chalcopyrite CuGaS2 was studied in r2SCAN, where its net magnetization equals 0.00 Bohr magnetons per atom.
CuCoCr2Te6 (R3m, #160) was studied in r2SCAN+rVV10, where its atomic volume equals 24.1 Å3/atom.
CaCr2O4 (Pnma) was studied in r2SCAN+U, where its maximum magnetic moment on an individual atom equals 2.42 μ_B, its Js equals 0.00 T and its energy of the lowest non-ferromagnetic order relative to the ferromagnetic state equals -13 meV per magnetic atom. When it is measured, the ordered moment is 2.88 μB (for Cr, 1.5 K, neutron powder diffraction).
Within r2SCAN+rVV10, Ni2HfZrS6 (P3m1, #156) is found to have a net magnetization of 0.03 Bohr magnetons per atom.
Mn2AlSn3Si3 (Cmcm, #63) was studied in r2SCAN, where its heat of formation equals -0.07 eV per atom.
The (11-20) face of NaRaP (P-62m, #189) was studied in r2SCAN (remark: may be polar), where its E_surf equals 0.61 J/m^2.
Within r2SCAN, Ba2MoN2 (I4/mmm, #139) is found to have an atomic volume of 23.1 Å3/atom.
Ga2SiTe5 (I-42d, #122) was studied in r2SCAN+rVV10, where its heat of formation equals -0.25 eV per atom.
Cu2Hg2SnSe5 (C2, #5) was studied in r2SCAN, where its atomic volume equals 25.6 Å3/atom.
IrV2O6 (P42/mnm, #136) was studied in r2SCAN+U, where its maximum magnetic moment on an individual atom equals 0.92 μ_B, its Js equals 0.13 T and its magnitude of the spin polarization at the Fermi level equals 93 %.
TaNb3V2Se16S2 (Pm, #6) was studied in r2SCAN+rVV10, where its heat of formation equals -0.75 eV per atom.
Within r2SCAN, HfNbMn4Al2 (P4/mmm, #123) is found to have a heat of formation of -0.22 eV per atom.
BeAl2Sn2N4 (P21, #4) was studied in r2SCAN+rVV10, where its heat of formation equals -0.79 eV per atom.
Within r2SCAN, W4MnB4 (Immm, #71) is found to have a heat of formation of -0.36 eV per atom.
GeRu2O5 (P63/mmc, #194) was studied in r2SCAN, where its heat of formation equals -1.04 eV per atom.
Within PBEsol, Ni2Pd6Te (I4/mmm, #139) is found to have a heat of formation of -0.08 eV per atom.
AlPO4 (R3m, #160) was studied in r2SCAN, where its atomic volume equals 16.8 Å3/atom. In experiments on AlPO4 (P3121), the volume is 12.89 Å³/atom (diffraction).
Within r2SCAN, VS (P63/mmc, #194) is found to have a heat of formation of -1.33 eV per atom. Measurements on it find a formation enthalpy of -188 kJ/mol (B8, 298 K).
NiFeCrO4 (Imma, #74) (start: r²SCAN) was studied in DFT (r2SCAN), where its r2SCAN mean-field band gap underlying one-shot GW equals 1.32 eV.
Within PBEsol, TiFeAl (Cmcm, #63) is found to have a heat of formation of -0.37 eV per atom.
Within r2SCAN, Fe7Co8Sn (R-3m, #166) is found to have an incompressibility of 192 GPa.
Within r2SCAN, TiWN3 (C2/m, #12) (ISPIN = 1) is found to have a ρ_calc of 8.89 g cm⁻³ and a cohesive energy of the solid of 6.44 eV per atom.
Ca2PtGeP4 (P-1, #2) was studied in r2SCAN, where its net magnetization equals 0.00 Bohr magnetons per atom.
Y3Rh2Sb3 (Cmcm, #63) was studied in r2SCAN, where its ρ_calc equals 7.61 g cm⁻³, its energy relative to the most stable decomposition products equals 105 meV per atom, its cohesive energy of the solid equals 4.94 eV per atom and its total DOS at the Fermi energy equals 0.42 per eV per atom.